Computed values

hexagonal tantalum carbide (TaC) [P63/mmc, No. 194], compare: structure
functional: PBE
Eg (PBE): 0.00 eV

hexagonal scandium platinum aluminum silicide (Sc3Pt3AlSi2) [P-62m, No. 189], compare: mixture
functional: PBE
Eg (PBE): 0.00 eV

Rb2PdC2 [P-3m1], compare: mixture
functional: PBE
Eg (PBE): 1.53 eV
lab value: optical gap 2.77 eV (at the absorption edge's inflection point, at an unstated temperature, by diffuse reflectance, on a powder)

orthorhombic Cu2AgAcRa2O7 [Pmmm, No. 47], compare: unasked
functional: PBE
Eg (PBE): 0.00 eV